DFT results

Experiment gives SrCO3 (Pnma) a volume of 12.84 Å³/atom (diffraction). We ran AFQMC on strontianite (SrCO3) in Pnma (on the r2SCAN structure) (remark: in a supercell of 20 atoms, carried to the infinite crystal by the RPA) and found that its volume per atom is 12.8 Å^3/atom. When antifluorite K$_2$S (geometry: r2SCAN-rVV10) is calculated with r2SCAN0, the theoretical bandgap energy is 4.22 eV.